{"formula": "rock salt NaCl", "sg": "Fm-3m, #225", "xc": "DFT-PBE", "atomic volume [Å3/atom]": 23, "observed": "volume = 22.42 Å³/atom (295 K, diffraction)"}
{"formula": "YbCl2", "sg": "Pbca", "xc": "PBE0", "calculated VBM–CBM gap [eV]": 4.1}
{"formula": "BiO12P3Pb3", "sg": "Cc, #9", "xc": "DFT (r2SCAN)", "atomic volume [Å3/atom]": 15}
{"formula": "monoclinic WO2", "sg": "P21/c", "xc": "r2SCAN+rVV10", "calculated VBM–CBM gap [eV]": 0.0}